Calculated properties

Within DFT-r2SCAN, CaY2O2 (space group I4/mmm) is found to have a bulk modulus of 43 GPa. Within DFT-r2SCAN, BaCo2Al9 (space group P6/mmm, no. 191) is found to have an elastic shear modulus of 70 GPa and a tensile modulus of 167 GPa. infinite-layer CaCuO2 (u: 14.0, double counting: fixed, bands: pbesol, kelvin: 600) was studied in PBEsol+DMFT at 600 K with U = 14 eV and a fixed double counting, where its smaller of the magnetic-ion shares of the valence and conduction band edge states in DMFT, taken as 0 when no gap exists or a wide band sets it equals 0.00 %. Within DFT-r2SCAN, O-Ti2NbAl is found to have an enthalpy of formation of -0.30 eV per atom. Within r2SCAN+U, Ba3VO6 (space group Cmc21) is found to have an elastic shear modulus of 19 GPa and a tensile modulus of 50 GPa. ScIn(BO3)2 (space group R-3, no. 148) was studied in DFT-r2SCAN, where its crystal density equals 4.49 g cm⁻³, its energy above the convex hull of competing phases equals -3 meV atom⁻¹ and its cohesive energy per atom equals 6.37 eV per atom. In experiments on YCo9Si4 (I4/mcm), the saturation moment per atom is 0.1143 μB (polycrystal, 2 K, magnetisation). YCo9Si4 (space group I4/mcm) was studied in DFT-r2SCAN, where its net magnetization equals 0.72 μB per atom. Ge3P4 (space group P-43m) was studied in r2SCAN+rVV10, where its enthalpy of formation equals 0.02 eV per atom.